| formula | symmetry | case | theory | result | measured |
|---|---|---|---|---|---|
| Sr4HgPb2 | R-3m | - | HSE06 hybrid DFT | calculated E_g (direct) 0.506 eV | - |
| C6H10Cl4N4Pt | P-1 | 1 GPa | HISS | calculated E_g (direct) 4.867 eV | - |
| Rb2Al2BiAsH2 | Pm | -2.4% [010] uniaxial strain | N12-SX | calculated E_g (direct) 2.051 eV | - |
| hexagonal zinc telluride | P63mc | -2% [11-20] uniaxial strain | HSE12s | calculated E_g (direct) 2.258 eV; harmonic mean of the directional hole effective masses 0.308 m_0 | ZnTe (P63mc): band gap = 2.3 eV (nanostructure, micro-photoluminescence of single nanowires at room temperature); unstrained ZnTe (zincblende, F-43m): hole mass = 0.65 m_e |
| Pb7S6Se | R-3 | - | B3PW91 | calculated E_g (direct) 1.393 eV | - |
| HgMg3S3Te | P3m1 | - | r2SCAN meta-GGA | calculated E_g (direct) 0.448 eV | - |
| Cs2NaNF6 | Fm-3m | at 6 GPa | DD-PBE0 | calculated E_g (direct) 5.955 eV | - |
| TeSe2 | P41212 | - | HSE06+D3(BJ) | calculated E_g (direct) 1.371 eV | - |
| vacancy-ordered double perovskite Cs2PtCl6 | Fm-3m | +1.6% uniaxial strain along [110] | HSE06 hybrid DFT | calculated E_g (direct) 3.453 eV | unstrained Cs2PtCl6 (Fm-3m): optical gap = 2.16 eV (powder) |
| Cd2Mg3S3Se2 | Imm2 | - | SCAN | calculated E_g (direct) 2.299 eV | - |
| ScGeNO2 | Imma | - | DFT-LDA | calculated E_g (direct) 1.110 eV | - |
| Al2Ge2O7 | C2/m | 9 GPa | evGW0@r2SCAN | calculated E_g (direct) 7.419 eV | - |
| Sr2ZrTiN4 | P4mm | - | LMBJ | calculated E_g (direct) 1.648 eV | - |
| Ag3CuSe2 | R32 | -1.5% biaxial strain in the (11-20) plane | HSE03 | calculated E_g (direct) 0.623 eV; E_strain 2.647 meV per atom; ⟨σ_∥⟩ (tension positive) -1.322 GPa | - |
| Mg2Ga2S2Se3 | P-3m1 | - | rev-vdW-DF2 | calculated E_g (direct) 0.541 eV | - |
| CaSc2SiO6 | Cc | - | HSE06 hybrid DFT | calculated E_g (direct) 6.233 eV | - |